We ran DFT (r2SCAN) on Ta3W2 in R-3m and found that its density is 17.72 g/cm³, its mean distance to the nearest neighbour is 2.768 Å, its lattice constant a is 4.567 Å, its lattice constant c is 14.18 Å and its mean distance from the W site to its 8 nearest neighbours is 2.785 Å. We ran r2SCAN+SOC on the Ba-In-Ga compound BaIn₂Ga₂ in I4/mmm and found that its density of states within about 0.2 eV of the Fermi level is 0.214 states/eV per atom. When RbBrF in I4/mmm is calculated with AM05, the lowest optical phonon at the zone centre (negative if imaginary) is 44.51 cm⁻¹. We ran hybrid DFT (HSE06) on calcium indium oxide (Ca₃InO) in Pm3̄m and found that its density of states within about 0.2 eV of the Fermi level is 0.510 states/eV per atom. When Hf2Mo in Cmcm (+1% uniaxial strain along [010]) is calculated with HSE12, the volume is 20.1 Å³/atom. We ran r2SCAN+D3(BJ)-ATM on strontium calcium magnesium selenide (SrCaMgSe₃) in C2/c (remark: doubtful) and found that its mean electron effective mass is 0.41 m_e. We ran v2-sregTM on In₅AlP₄Bi₂ in P3m1 and found that its density of states within about 0.4 eV of the Fermi level is 0.164 states/eV per atom. We ran DFT-PBEsol on the Nb-Ru-Ni-Al compound NbRuNiAl in I4̄m2 (2 GPa) and found that its lowest optical phonon at the zone centre (negative if imaginary) is 158.7 cm⁻¹. We ran rSCAN on yttrium zinc germanide (Y₄ZnGe₃) in P4/mmm and found that its density of states within about 0.2 eV of the Fermi level is 0.684 states/eV per atom. When FrCdICl₂ in P4/mmm is calculated with DFT (r2SCAN), the formation energy is -1.56 eV/atom. We ran DFT (r2SCAN) on Pb3SiO6 in R-3 (remark: doubtful) and found that its hole mass (harmonic mean over directions) is 0.995 m_e. We ran r2SCAN+D3(BJ) on 1T-SiTe₂ (-1% axial strain in the [112̄0] direction) (remark: without LO-TO splitting) and found that its highest zone-center phonon frequency is 332 cm-1. We ran MACE-MPA-0 (machine-learned potential) on titanium niobium phosphide (TiNbP₂) in R3m and found that its shear modulus (Hill average) is 94.87 GPa, its Young's modulus (Hill average) is 232.2 GPa, its elastic constant C11 is 228.4 GPa, its elastic constant C12 is 56.29 GPa, its elastic constant C13 is 110.3 GPa and its elastic constant C33 is 279.2 GPa. When 3C-SiC (sheared by +1.5% between the [110] and [001] axes) is calculated with DFT (r2SCAN) (remark: without LO-TO splitting), the highest zone-center phonon frequency is 808 cm-1. Experimentally, unstrained SiC (3C (zinc blende), F-43m) has a highest zone-centre phonon of 797.5 cm⁻¹ (292 K, FTIR reflectance). When the Ta-W-Pt compound Ta₆WPt in I4/mmm is calculated with DFT (r2SCAN), the volume is 17.3 Å³/atom. We ran DFT-PBEsol on L12 Ni₃Ge ((111) plane strained biaxially by -4.5%) and found that its lowest optical phonon at the zone centre (negative if imaginary) is 156.5 cm⁻¹.